Calculated properties

According to PBEsol, Li2BaSrBi2 (#12) has an elastic Debye temperature of 209.7 K.

According to AM05, the (10-10) MgZnSSe surface (#186) (3.5 Å slab) has a calculated band gap of 3.1 eV.

At the r2SCAN level, a neutral Ru vacancy in Ti2Ru (Cmcm) (36-atom cell, Ti-rich) shows a formation energy of 1.6 eV.

According to MACE-MPA-0 (machine-learned potential), AuSnBi (#146) has a volume of 28 Å³/atom.

According to PBEsol, the (010) iron(II) niobate surface (#12) (3.7 Å slab) has a largest spin moment on one atom of 3.304 μB.

At the OFR2 level, Ir3TeS (#146) shows a density of states within about 0.4 eV of the Fermi level of 0.706 states/eV per atom.

At the LDA level, HfZrPd2Ge2 (#31) (remark: doubtful: it includes the strain energy of another functional's geometry) shows a formation energy of -0.9 eV/atom.

At the r2SCAN level, the (100) Ta3Mo surface (#129) (9.7 Å slab) shows a calculated band gap of 0.0 eV.

At the r2SCAN+rVV10 level, the (101) Rb2PdBr4Cl2 surface (#139) (5.9 Å slab) shows a surface energy of 0.2 J/m2.

According to MACE-MPA-0 (machine-learned potential), KInSe (Cmcm) has a bulk modulus of 21 GPa.

At the HSE06 level, Mg_Ti in Ruddlesden–Popper Sr3Ti2O7 (#139) (substitution level 1/8) (remark: doubtful: it includes the strain energy of another functional's geometry) shows a substitution energy of 7.4 eV.

According to PBEsol, the (11-20) SrLaAg2Ge2 surface (#164) (4.5 Å slab) (remark: doubtful) has a density of states within about 0.2 eV of the Fermi level of 0.792 states/eV per atom.

At the r2SCAN+SOC level, Lu_Y in yttrium tetraboride (#127) (substitution level 1/8) shows a substitution energy of 0.4 eV.

At the r2SCAN level, As_Sn in K2CdSn (#63) (substitution level 1/8) shows a lattice constant a of 10.79 Å, a lattice constant b of 8.635 Å, a lattice constant c of 6.338 Å, a mean distance from the doped site to its 2 nearest neighbours of 2.651 Å and a change in volume per atom of -2.638 %.

At the r2SCAN+SOC level, the (100) La2Sc2Sb2P surface (#139) (12.0 Å slab) shows a density of states within about 0.2 eV of the Fermi level of 1.004 states/eV per atom.

According to HSE06, neutral Va_N in Sc3GaN (#221) (supercell size: 35 atoms) has a density of states within about 0.4 eV of the Fermi level of 0.492 states/eV per atom.

According to r2SCAN, neutral Va_Al (next to 4 P) in In2Al2P3As (#8) (supercell size: 32 atoms) has a mean outward shift of the defect site's first shell of neighbours of -0.014 Å and a largest shift of a host atom of 0.306 Å.

According to r2SCAN+D3(BJ)-ATM, Mg4Cd4S2AsTe5 (#5) (distant pair) has a net spin moment of the cell of 1.987 μB and a largest spin moment on one atom of 0.434 μB.

According to r2SCAN, the (10-10) CaAgBi surface (#186) (16.7 Å slab) has a mean distance to the nearest neighbour of 2.945 Å, a distance between the film's outermost nuclei of 15.58 Å and a shortest distance between two atoms of 2.802 Å.

According to HSE06, WTi2Si2C5 (#160) (remark: doubtful: the average over energy may be far from the value at the Fermi level itself, and can even change the other way) has a density of states within about 0.4 eV of the Fermi level of 0.228 states/eV per atom.

According to HSE12s, neutral Au_Ni in NiAu2Zn (#123) (supercell size: 32 atoms) has a density of states within about 0.4 eV of the Fermi level of 0.196 states/eV per atom.

According to PBEsol, neutral Va_S in Cu2HfSSe2 (#2) (supercell size: 24 atoms) has a calculated widest gap near the Fermi level of 0.378 eV and a calculated gap between filled and empty levels of 0.378 eV.

At the PBEsol level, the (010) surface of FrAsH (C2/m) (5.7 Å film) shows an electron affinity of 1.1 eV.

At the r2SCAN level, KCd4P3 (#166) shows a lattice constant a of 4.367 Å and a lattice constant c of 35.66 Å. In the lab, KCd4P3 (R-3m) shows a = 4.353, c = 35.381 Å (200 K, diffraction).